Simulation summary

| Compound | Symmetry | Theory | Remark | Result | expt. |
|---|---|---|---|---|---|
| zinc beryllium selenide (Zn<sub>3</sub>BeSe<sub>4</sub>) | P-43m | r²SCAN | - | mean Bader basin volume (Zn) 14.4 Å³; mean Bader basin volume (Be) 2.5 Å³; mean Bader basin volume (Se) 31.1 Å³ | - |
| La6PtAg5 | Cmmm | r²SCAN | - | interband ε2 (0.5 eV) 58; interband ε2 (0.75 eV) 33; interband ε2 (1 eV) 23; interband ε2 (1.25 eV) 17; interband ε2 (1.5 eV) 14; interband ε2 (2 eV) 12 | - |
| intermetallic Ca<sub>5</sub>ZnIn<sub>4</sub> | P4/mmm | r²SCAN | - | electrons per atom (filled shells, Zn 3d) 10; band centre from the Fermi level (filled shells, Zn 3d) -7.05 eV; electrons per atom (filled shells, In 5s) 1.6; band centre from the Fermi level (filled shells, In 5s) -5.31 eV; electrons per atom (filled shells, In 5p) 2.8; band centre from the Fermi level (filled shells, In 5p) -1.59 eV | - |
| intermetallic La<sub>5</sub>Zn<sub>4</sub>Ga | P4/mmm | r²SCAN | - | resistivity times mean free path along worst axis 25.5 ×10⁻¹⁶ Ω m²; spin polarisation of current -6 % | - |
| PtGeSeS<sub>2</sub> | C2/m | r2SCAN+rVV10 shifted to the HSE06 gap | - | refractive index at long wavelengths 2.79; electronic permittivity 7.78; refractive index at 589 nm 3.10; birefringence at long wavelengths 0.339; birefringence at 589 nm 0.244; onset of direct absorption at 1 per μm 2.23 eV | - |
| intermetallic Zr<sub>8</sub>ZnSn<sub>2</sub> | C2/m | r²SCAN | - | nearest neighbours (Zr–Zr) 3.01 Å; nearest neighbours (Zr–Sn) 3.03 Å; nearest neighbours (Zr–Zn) 3.08 Å | - |
| zirconium sulfide (ZrS<sub>2</sub>) | P6<sub>3</sub>/mmc | r2SCAN+rVV10 | - | hydrostatic bulk modulus 21.9 GPa | ZrS2 (P-3m1): bulk modulus 32.7 GPa (powder, synchrotron XRD without pressure medium) |
| barium bismuth selenide (Ba<sub>2</sub>BiSe<sub>4</sub>) | Pbam | r2SCAN+rVV10 | - | interband ε2 (3 eV) 5.9; interband ε2 (5 eV) 5.5 | - |
| PtC<sub>10</sub>N<sub>2</sub>H<sub>8</sub>Cl<sub>4</sub> | P-1 | r2SCAN+rVV10 | - | elastic constant (C44) 10.6 GPa; elastic constant (C55) 9.9 GPa; elastic constant (C66) 8.8 GPa; elastic constant (C14) 1.8 GPa; elastic constant (C15) 3.1 GPa; elastic constant (C16) -4.2 GPa | - |
| LaCu<sub>2</sub>SiP | I4mm | r²SCAN | - | unscreened plasma energy of free electrons 3.48 eV; least unscreened plasma energy over polarisations 2.89 eV; lowest plasmon 15.01 eV; sunlight absorbed by an opaque piece 50 %; daylight through a 10 nm film 25 %; width of hyperbolic range 0.00 eV | - |
| intermetallic Fe<sub>2</sub>Co<sub>3</sub> | C2/m | r²SCAN | - | unscreened plasma energy of free electrons 7.31 eV; least unscreened plasma energy over polarisations 7.21 eV; lowest plasmon 6.88 eV; plasmonic quality −ε1/ε2 at 633 nm 0.22; sunlight absorbed by an opaque piece 34 %; daylight through a 10 nm film 26 % | - |
| barium titanium iridium oxide (Ba<sub>4</sub>TiIrO<sub>8</sub>) | Cmmm | HSE | - | calculated least direct gap 1.40 eV | - |
| intermetallic Nb<sub>2</sub>CrFe<sub>3</sub> | P6<sub>3</sub>/mmc | r²SCAN | - | volume 13.7 Å³ per atom | - |
| Li3Co3MnO8 | C2/m | HSE | - | calculated least direct gap 3.09 eV | - |
| LiPbVO5 | C2/c | r²SCAN | - | electron effective mass 1.10 electron masses | - |
| strontium calcium nitride (SrCa<sub>2</sub>N) | R-3m | r2SCAN+rVV10 | - | volume 29.7 Å³ per atom | - |
| intermetallic ScV<sub>2</sub>Al<sub>20</sub> | Fd-3m | r²SCAN | - | wavelength (dip in reflectance) 540 nm; reflectance (dip in reflectance) 63 % | - |
| yttrium bismuth selenide (YBiSe) | P4/nmm | HSE | - | calculated band gap with spin-orbit coupling 0.00 eV | - |
| C<sub>15</sub>H<sub>11</sub>FO | P-1 | r2SCAN+rVV10 | - | distance to the next valence band 0.13 eV | - |
| Ba<sub>8</sub>BiSb<sub>3</sub>I<sub>4</sub> | R-3m | r2SCAN+rVV10 | - | nearest neighbours (Ba–Sb) 3.43 Å; nearest neighbours (Ba–Bi) 3.45 Å; nearest neighbours (Ba–I) 3.70 Å | - |
| intermetallic BaNiSn<sub>2</sub> | Cmmm | r²SCAN | - | reflectance (450 nm) 38 %; reflectance (550 nm) 44 %; reflectance (633 nm) 47 %; reflectance (650 nm) 48 % | - |
| Rb2TbSbTe4 | P2/m | r2SCAN+rVV10 | 4f levels left out | energy above hull 3 meV/atom; density 5.40 g/cm³ | - |
| intermetallic La<sub>3</sub>Fe<sub>4</sub>Ga<sub>4</sub> | I-43m | r²SCAN | - | electrons per atom (filled shells, Ga 4s) 1.3; band centre from the Fermi level (filled shells, Ga 4s) -6.36 eV; electrons per atom (filled shells, Ga 4p) 2.4; band centre from the Fermi level (filled shells, Ga 4p) -1.98 eV | - |
| intermetallic TaPd<sub>5</sub>Au<sub>2</sub> | I4/mmm | r²SCAN | - | calculated band gap 0.00 eV | - |